Calculated properties

MgAl2CGe [P3m1], at 4.5 GPa by BLYP => density of states within about 0.2 eV of the Fermi level 0.150 states/eV per atom
alpha-quartz silica [P3_221] by DFT (PBE) => density 2.483 g/cm³, mean distance to the nearest neighbour 1.636 Å, lattice constant a 5.023 Å, lattice constant c 5.518 Å, shortest distance from Si to another atom 1.636 Å; vs measured: density 2.65 g/cm³ (β-quartz (low-temperature, trigonal), 298 K), a = 4.91, c = 5.371 Å (α-quartz, natural mineral, XRD Rietveld)
Ag8Cs2Te3Se3 [Pmm2] by r2SCAN meta-GGA (remark: doubtful: it includes the strain energy of another functional's geometry) => formation energy -0.38 eV/atom
Sn2Cd2S3Te [P3m1] by r2SCAN meta-GGA => formation energy -0.44 eV/atom
GaTlSSe, 2D sheet by DFT (PBE) => mean distance to the nearest neighbour 2.560 Å, height between the outermost atoms 5.101 Å, lattice constant a 3.892 Å, mean distance from the Tl site to its 4 nearest neighbours 2.678 Å
Al3GaZn2O8 [Cm] by DFT (PBE) => mean electron effective mass 0.30 m_e
NbTiGe2 [Cmmm] by LAK (remark: doubtful: it includes the strain energy of another functional's geometry) => formation energy -0.27 eV/atom
SrFBr [P4/nmm], on the lattice of SrFCl by WC => hole mass (harmonic mean over directions) 0.965 m_e
PbSbAsO6 [P-31c], +2.4% biaxial strain in the (0001) plane by MACE-MPA-0 (machine-learned potential) => energy relative to the unstrained cell 14.05 meV/atom, mean in-plane stress, positive in tension 6.459 GPa
2H-copper aluminum oxide by PET-OMat-S (machine-learned potential) => lowest optical phonon at the zone centre (negative if imaginary) 68.09 cm⁻¹
In2NSb [P-4m2] by SCAN (remark: doubtful) => density of states within about 0.2 eV of the Fermi level 0.388 states/eV per atom, mean Fermi velocity 5.405 10⁵ m/s
CoFeB2 [Pmn2_1] by DFT (PBE) => longest distance from Co to its first shell of neighbours 2.132 Å
Zn4S3Te [P3m1] by Stillinger-Weber (force field) (remark: without LO-TO splitting) => highest zone-center phonon frequency 449 cm-1
Zr3Ge3N8 [R3] by vdW-DF-C09 (remark: doubtful: it relaxed to a cell whose proportions differ from the given one's by over 8%) => formation energy -0.94 eV/atom
PtCs2H6 [Fm-3m] by MACE-MPA-0 (machine-learned potential) => bulk modulus 18 GPa
TiMoHf2O8 [P-4m2] by DFT (PBEsol) => density 8.520 g/cm³, mean distance to the nearest neighbour 2.027 Å, lattice constant a 3.491 Å, lattice constant c 10.06 Å, mean distance from the Mo site to its 4 nearest neighbours 2.034 Å
MgZnO2 [P4/mmm] by SevenNet-l3i5+D3(BJ) (machine-learned potential) => energy relative to the C2/m order 3.298 meV/atom
Tl3AgNa4 [P-4m2] by DFT (PBEsol) (remark: without LO-TO splitting) => highest zone-center phonon frequency 195 cm-1
GaInBN3 [Cm] by HSE06@PBE => calculated band gap 2.28 eV
MoZrO5 [I4mm], at 12 GPa by HSE06@PBE => calculated smallest direct gap 3.005 eV
SnCs2Br4Cl2 [I4/mmm] by DFT (PBEsol) => formation energy -1.47 eV/atom
NiPdGeSi [Pm] by DFT-LDA => lattice constant a 5.417 Å, lattice constant b 3.401 Å, lattice constant c 5.880 Å, density 8.151 g/cm³, mean distance to the nearest neighbour 2.338 Å, β of the conventional cell 90.42 °
zinc-blende magnesium oxide by PET-MAD-S 1.6 (machine-learned potential) => volume 11.9 Å³/atom; vs measured: MgO (Fm-3m): volume 9.44 Å³/atom (diffraction)
tausonite (strontium titanate), -3% biaxial strain in the (111) plane by GW (G₀W₀@PBEsol) => calculated smallest direct gap 3.622 eV; vs measured: unstrained SrTiO3 (Pm-3m): smallest direct gap 3.85 eV (spectroscopic ellipsometry at room temperature)